First-principles data

SCAN gives neutral Oᵢ in ordered Sn₀.₂₅Ge₀.₅Si₀.₂₅O₂ (#12) (36-atom cell, chemical potentials of the pure elements) (remark: doubtful: it includes the strain energy of another functional's geometry) a formation energy of 2.68 eV.
PBE predicts that the (0001) facet of Bi₂CaMg₂ (#164) (slab thickness = 15.2 Å) has an electron affinity (EA) of 3.32 eV.
HSE06 gives neutral V_K in F₆K₂Ti (#164) (27-site supercell) a theoretical largest eigenvalue gap in the neighborhood of the Fermi level of 6.663 eV, a theoretical energy gap between occupied and unoccupied states of 0.000 eV, a total magnetic moment per cell of 1 μ_B and a largest on-site spin moment of 0.130 μ_B.
PBEsol predicts that Cl_O (site 2 of 4) in Hf₂O₉Sr₃Ta (#123) (1 out of 18) has a substitutional energy of 4.86 eV.
HSE06@PBE gives neutral Mo_W (next to 3 Se and 3 Te) in ordered W₀.₅Mo₀.₅Se₁.₅Te₀.₅ (#156) (36-site supercell) a theoretical largest eigenvalue gap in the neighborhood of the Fermi level of 1.002 eV and a theoretical energy gap between occupied and unoccupied states of 1.002 eV.
LDA predicts that ordered Zr₀.₂₅Ti₀.₇₅O₂ (#121) (remark: doubtful: the cell and its end members may not have kept one structure) has a mixing enthalpy with respect to P42/nmc ZrO₂ and P42/nmc TiO₂ of -2.116 meV per atom.
PBEsol gives the (112̄0) facet of C₃GeSi₃Sn (#160) (slab thickness = 8.4 Å) an IP of 4.52 eV.
HSE06 gives BP (#194) a theoretical smallest direct gap of 0.491 eV. As measured, BP (F-43m) has a smallest direct gap of 4.25 eV (film, photo- and electroreflectance).